First-principles data

PBEsol predicts that Sr2AuP in R-3m has an atomic volume of 30.1 Å3/atom.
PET-OMat-S (machine-learned potential) gives hexagonal Co-Pt-Ni compound Co4PtNi in P6/mmm (at 9 GPa) an atomic volume of 11.4 Å3/atom.
PBEsol+D3(BJ) gives monoclinic ordered Sn0.5Ge0.5S2 in Pc an atomic volume of 22.8 Å3/atom.
PBEsol gives monoclinic ordered Ta0.5Nb0.5Ti0.5Hf1.5Si2 in Pm an atomic volume of 16.4 Å3/atom.
HSE06 predicts that monoclinic cadmium hafnium oxide Cd2HfO4 in C2/m (ε_biax = +2.25% in the (001) plane) has an atomic volume of 14.7 Å3/atom.
LDA predicts that gamma-titanium aluminide in P4/mmm has an atomic volume of 15.3 Å3/atom.
Stillinger-Weber (force field) gives tetragonal ordered Hg0.5Zn0.5S in I-42d an atomic volume of 22.3 Å3/atom.
SCAN predicts that orthorhombic GaBAsSb in Pmm2 has an atomic volume of 20.3 Å3/atom.
PET-OMAD-S (machine-learned potential) predicts that WSi in P4/nmm (-1% uniaxial strain along [100]) has an atomic volume of 13.9 Å3/atom.
MS-PBEl predicts that rhombohedral gallium aluminum sulfide GaAlS3 in R3c has an atomic volume of 17.9 Å3/atom.
MACE-MPA-0 (machine-learned potential) gives tetragonal ordered AlP0.5Sb0.5 in P-4m2 (ε_biax = +1% in the (110) plane) an atomic volume of 25.0 Å3/atom.
optB88-vdW predicts that half-Heusler PtHfGe (+3.6% strain applied along the [001] axis) has an atomic volume of 19.9 Å3/atom.
PBEsol gives orthorhombic Mo-Al compound MoAl in Pmma an atomic volume of 15.0 Å3/atom.
PBEsol gives Ti3Ru2CoAl3 in P-62m an atomic volume of 14.3 Å3/atom.
PBEsol predicts that monoclinic TlGaMgSe2Te2 in C2 has an atomic volume of 29.8 Å3/atom.
HISS gives Mg2YNi2 in I4/mmm an atomic volume of 18.2 Å3/atom.
HSE06 gives cubic Ir-Pt-Cu-Ga compound IrPtCuGa in F-43m an atomic volume of 13.6 Å3/atom.
BEEF-vdW gives cubic strontium indium oxide Sr3InO in Pm-3m an atomic volume of 29.2 Å3/atom.
HSE06 predicts that Pt3Al in Pm-3m (+0.8% biaxial strain in the (110) plane) has an atomic volume of 14.7 Å3/atom.
HSE06 predicts that monoclinic strontium gold oxide SrAuO2 in C2/m has an atomic volume of 15.9 Å3/atom.
PET-OMAD-S (machine-learned potential) predicts that tetragonal ordered KAl0.5Ga0.5Se2 in I-4 has an atomic volume of 28.2 Å3/atom.
r2SCAN predicts that PtS in P42/m (-1.5% biaxial strain in the (001) plane) has an atomic volume of 16.9 Å3/atom. In the lab, unstrained PtS (P42/mmc) shows a volume of 18.36 Å³/atom (diffraction).
PET-OMat-S (machine-learned potential) gives Nb2PbC in P63/mmc an atomic volume of 16.7 Å3/atom.
PET-OMat-S (machine-learned potential) predicts that defect chalcopyrite manganese gallium selenide has an atomic volume of 25.8 Å3/atom. Experimentally, it has a volume of 24.76 Å³/atom (diffraction).
SCAN+rVV10 predicts that rhombohedral Ti-Al compound Ti3Al2 in R-3m has an atomic volume of 16.3 Å3/atom.
OFR2 predicts that rhombohedral ordered CaS0.5Se0.5 in R-3m (ε_biax = -1.5% in the (0001) plane) has an atomic volume of 23.4 Å3/atom.
PBEsol predicts that β-cristobalite silica in I-42d (ε_biax = +0.8% in the (001) plane) has an atomic volume of 15.4 Å3/atom. As measured, unstrained SiO2 (P3121) has a volume of 12.58 Å³/atom (diffraction).
r2SCAN gives MgHg2ZnSe4 in R3m (+1.6% uniaxial strain along [0001]) an atomic volume of 27.1 Å3/atom.
PBEsol predicts that rhombohedral ordered Hg0.4Zn0.6Se0.8Te0.2 in R3m (ε_biax = +0.5% in the (0001) plane) has an atomic volume of 26.2 Å3/atom.
PBEsol predicts that hexagonal dinickel silicide (Ni2Si) in P-62m has an atomic volume of 10.7 Å3/atom. Experimentally, Ni2Si (P63/mmc) has a volume of 10.22 Å³/atom (diffraction).
PBEsol gives orthorhombic lithium iron fluoride LiFeF4 in Cmmm an atomic volume of 10.9 Å3/atom.
EAM (force field) gives rhombohedral Ni-Ag compound Ni2Ag3 in R-3m an atomic volume of 15.1 Å3/atom.